Simulation summary

## SnIr2Dy2 (space group P4/mbm), (201) face
r²SCAN results
surface energy: 1.14 J/m²

## ScNb2O6 (space group P42/mnm), (110) surface
r²SCAN results
surface energy: 0.65 J/m²

## Ga4K2O7 (space group P-31m)
an optimally tuned hybrid with spin-orbit coupling results
theoretical E_g: 6.10 eV

## CaCu5-type Fe5Y
r²SCAN results
ΔH_f: 0.01 eV per atom

## Pd4Lu3 (space group R-3), (14-50) face
r2SCAN+rVV10 results
surface energy: 1.51 J/m²

## Sn3RhCa3 (space group C2/m)
r²SCAN results
magnetic moment: 0.00 μB/atom

## AlGa3Ni9Mn3 (space group P4/mmm)
r²SCAN results
density ρ: 8.20 g/cm3
E_compound − E_competing phases: 16 meV/atom
cohesive energy: 4.36 eV per atom
DOS at E_F: 0.38 per eV per atom

## YAgSb2 (space group P4/nmm), (102) surface
r²SCAN results
electron work function: 4.16 eV

## ZnCdMg2S4 (space group I-42m)
r²SCAN results
ΔH_f: -1.26 eV per atom

## AlCaNaF6 (space group P-31c)
r²SCAN results
mean atomic volume: 12.6 Å3/atom
expt.: AlCaNaF6 (P321): volume 12.95 Å³/atom (diffraction)

## W5Li7O16 (space group P1)
r2SCAN+U results
mean atomic volume: 10.5 Å3/atom

## BiLa3O2 (space group I4/mmm), V_La^{0} defect, μ_La at the La-rich limit
r²SCAN results
defect formation energy: -0.19 eV